AlGa₂PAs₂ (Imm2), -3% biaxial strain in the (010) plane | GW (G0W0@PBEsol) | calculated energy band gap: 1.3 eV
Pd₂Si₃ (P6₃/mmc) | MS0 | ΔEf: -0.2 eV atom⁻¹
LiCd2GaSe3S (P1) | GGA-PBEsol | ΔEf: -0.7 eV atom⁻¹
Cu₂NiCoLa₂Si₄ (P4mm), +1.5% biaxial strain in the (110) plane | GGA-PBEsol | E_strain: 4.362 meV atom⁻¹ | average in-plane stress (tensile positive): 2.932 GPa
SrAu2GeS2Se2 (P21212), P21212 order with 54% unlike pairs | SevenNet-0 (machine-learned potential) (remark: doubtful: the cells may differ in a second way, such as a distortion that only some of them made, so their differences needn't come from the stated change) | energy relative to the C2 ordering: -4.237 meV atom⁻¹
AlAuO₂ (Pna2₁) | HSE | density: 7.631 g/cm^3 | mean NN distance: 1.843 Å | lattice parameter along the a axis: 6.024 Å | b-axis lattice constant: 6.398 Å | unit-cell parameter c: 5.780 Å | average of the 4 shortest interatomic distances from the Au site: 2.463 Å
Rb₂AsSnH (P2₁/m) | evGW0@PBEsol | calculated energy band gap: 1.4 eV
Pu₄SeS₃ (Pm3̄m), +1.6% biaxial strain in the (001) plane | GGA-PBEsol | density: 10.68 g/cm^3 | mean NN distance: 2.787 Å | d_min(Pu–first shell): 2.787 Å | longest Pu–X distance (X = first-shell neighbor): 2.834 Å | (001) out-of-plane strain: -0.083 %
wurtzite CdO, started as Cmc21 | DFT-LDA | energy relative to wurtzite: 0.000 meV atom⁻¹
C22F14 (P21/c) | HSE06+D3 | lattice parameter along the a axis: 15.45 Å | b-axis lattice constant: 4.528 Å | unit-cell parameter c: 11.57 Å | density: 2.177 g/cm^3 | mean NN distance: 1.345 Å | cell angle beta (conventional cell): 91.33 °; vs experiment: a = 15.51, b = 4.49, c = 11.449 Å (single crystal, single-crystal diffraction, on the paper's own axes)
Zn₅CdSe₄Te₂ (P31m), -1.6% biaxial strain in the (0001) plane | HSE | volume: 25 Å³/atom
Mg₃N₂ (P3̄m1), -3% biaxial strain in the (11-20) plane | GGA-PBEsol | volume: 11 Å³/atom
NiGe₂ (C2/m), +1.5% uniaxial strain along [100] | r²SCAN | lattice parameter along the a axis: 8.428 Å | b-axis lattice constant: 3.642 Å | unit-cell parameter c: 6.962 Å | density: 7.490 g/cm^3 | mean NN distance: 2.438 Å | d_min(Ni–first shell): 2.407 Å
TaCd₂N₃ (C2/m), +2.4% uniaxial strain along [100] | HSE | calculated energy band gap: 2.2 eV
Ta₅CN₄ (R3̄m), at 4.5 GPa | r²SCAN | electronic density of states near the Fermi level (within about 0.2 eV): 0.338 states/eV per atom
Ca2Al2SiGeO8F2 (C2) | HSE | ΔEf: -3.0 eV atom⁻¹
TiCuCaH₆ (F4̄3m) | AM05 | magnetization M: 0.1 μ_B/atom
Bi2Si2O7 (C2/m), +0.5% biaxial strain in the (001) plane | GW (G0W0@HSE06) | calculated lowest direct band-gap energy E_dir: 4.180 eV
delafossite CuInO2 (R-3m), -1% uniaxial strain along [1-100] | HSE | calculated energy band gap: 1.7 eV
Ga2AlP2As (I4/mmm) | HSE | calculated energy band gap: 0.0 eV
YNa₂SbTe₄ (P2/m) | DFT-LDA (remark: doubtful: it includes the strain energy of another functional's geometry) | ΔEf: -0.9 eV atom⁻¹
Ni5Cu7 (P3m1), +1.2% biaxial strain in the (0001) plane | r²SCAN (remark: doubtful: the run may have ended in a false, metastable or unconverged electronic or spin state) | magnetization M: 0.2 μ_B/atom
H-type La₂Si₂O₇, +1.6% uniaxial strain along [010] | DD-RSH-CAM | calculated lowest direct band-gap energy E_dir: 8.553 eV
MnGe (P6/mmm), spins ferromagnetic | AM05 | magnetization M: 1.0 μ_B/atom; vs experiment: MnGe (cubic B20 (FeSi type), P213): saturation moment per atom = 1 μB (ceramic, high-field magnetisation)